{"compound": "orthorhombic Ca2SnSe2S", "space_group": "Imm2, no. 44", "method": "rSCAN", "volume [Å³ per atom]": 25.8}
{"compound": "cubic HfPtSi", "space_group": "F-43m, no. 216", "system": "[001] axis strained uniaxially by +2%", "method": "GGA-PBEsol", "volume [Å³ per atom]": 18.5, "lab value": "unstrained HfPtSi (Pnma): volume 15.91 Å³/atom (diffraction)"}
{"compound": "beta-bismuth tetratitanate", "system": "-1% equibiaxial strain in (001)", "method": "PET-OMat-S (machine-learned potential)", "volume [Å³ per atom]": 12.5, "lab value": "unstrained Bi2Ti4O11 (C2/m): volume 12.24 Å³/atom (diffraction)"}
{"compound": "Ga3AlN3Sb", "space_group": "Cm", "system": "+2.4% biaxial strain in the (001) plane", "method": "r²SCAN+D4", "volume [Å³ per atom]": 14.6}
{"compound": "tetragonal niobium diselenide (NbSe2)", "space_group": "P42/mnm, no. 136", "system": "2.5 GPa", "method": "BLYP", "volume [Å³ per atom]": 24.6, "lab value": "NbSe2 (P-6m2) at ambient pressure: volume 21.56 Å³/atom (diffraction)"}
{"compound": "RbCO3", "space_group": "R-3c", "method": "DFT-LDA", "volume [Å³ per atom]": 18.3, "lab value": "RbCO3 (P21/c): volume 15.37 Å³/atom (diffraction)"}
{"compound": "Si3As4", "space_group": "Fd-3m", "method": "DFT-LDA", "volume [Å³ per atom]": 19.4}
{"compound": "orthorhombic ZrPdZn2", "space_group": "Imm2, no. 44", "method": "r²SCAN+D3(BJ)", "volume [Å³ per atom]": 15.8}